DFT results

formula; symmetry; theory; remark; result; experimental value
PdNi3TiHf2As4; Pm, monoclinic; r²SCAN; -; "5d-projected electron count per Hf site in the occupied bands 3.1; normalized first moment of the occupied Hf 5d projected density of states about E_F -3.38 eV; 3d-projected electron count per Ti site in the occupied bands 3.0; normalized first moment of the occupied Ti 3d projected density of states about E_F -2.37 eV; 3d-projected electron count per Ni site in the occupied bands 8.9; normalized first moment of the occupied Ni 3d projected density of states about E_F -2.31 eV"; -
Fe(CO3)(O2); P1; r2SCAN+U+rVV10; -; "hull distance 165 meV per atom; density 3.29 g/cm3"; -
NbTlLiCl6; P-31c, trigonal; r2SCAN+rVV10; -; electron effective mass 1.90 m_0; -
LaPdAuGe2; I-4m2; r²SCAN; -; "C11 167 GPa; C12 57.8 GPa; C13 89.9 GPa; C33 165 GPa; C44 51.5 GPa; C66 30.4 GPa"; -
MnTb7Br12; R-3, rhombohedral; HSE; 4f levels left out; calculated smallest direct gap 0.79 eV; -
MnNb3(PO4)6; P1; r2SCAN+U; -; "electron density-of-states effective mass 3.9 m_0; effective density of states for electrons at room temperature 1.9e+20 cm^-3; spacing of the two lowest conduction bands in the spin channel of the CBM 0.92 eV; energy distance to the bottom of the conduction band of opposite spin 1.01 eV; hole effective mass m_h* 6.9 m_0; m_h* (DOS) 6.7 m_0"; -
In3NaK2Cl6; C2/m, monoclinic; r2SCAN+rVV10; -; "electron density-of-states effective mass 1.4 m_0; effective density of states for electrons at room temperature 4e+19 cm^-3; energy difference between the first and second conduction bands 0.12 eV; hole effective mass m_h* 3.6 m_0; m_h* (DOS) 3.3 m_0; N_V (300 K) 1.5e+20 cm^-3"; -
ScMgIr2; P4/mmm; r²SCAN; -; calculated band gap 0.00 eV; -
YPdCuZn; R3m; r²SCAN; -; "size of the Zn NMR quadrupolar coupling C_Q 21.1 MHz; maximum zinc nuclear quadrupole resonance (NQR) frequency 6.32 MHz"; -
La2Ni2Pd5In; P4/mbm; r²SCAN; -; "ε_2^inter(3 eV) 14; ε_2^inter(5 eV) 8.1"; -
OsLiNa4O6; C2/m, monoclinic; r²SCAN; -; VB1–VB2 splitting in the spin channel of the VBM 1.16 eV; -
ZnCuLa2; P4/mmm, tetragonal; r²SCAN; -; "5d-projected electron count per La site in the occupied bands 2.5; normalized first moment of the occupied La 5d projected density of states about E_F -1.73 eV; 4f-projected electron count per La site in the occupied bands 0.2; normalized first moment of the occupied La 4f projected density of states about E_F -1.19 eV; 3d-projected electron count per Cu site in the occupied bands 9.7; normalized first moment of the occupied Cu 3d projected density of states about E_F -3.02 eV"; -
CuHoPbSe3; Pnma, orthorhombic; HSE; 4f levels left out; calculated smallest direct gap 2.15 eV; -
PdSc3Se; Cmcm, orthorhombic; r²SCAN; -; "bandwidth of hyperbolic dispersion 0.00 eV; average interband ε₂ between 800 and 2500 nm 29"; -
CrPSeS3; C2/m, monoclinic; r2SCAN+rVV10; -; "C44 10.3 GPa; C55 10.1 GPa; C66 48.6 GPa; C15 0.4 GPa; C25 3.8 GPa; C35 -1.5 GPa"; -
B1 lithium chloride; -; HSE; -; "calculated smallest direct gap 7.78 eV; calculated band gap including spin-orbit coupling 7.74 eV"; band gap = 9.5 eV (NaCl structure, approximate value), band gap = 9.4 eV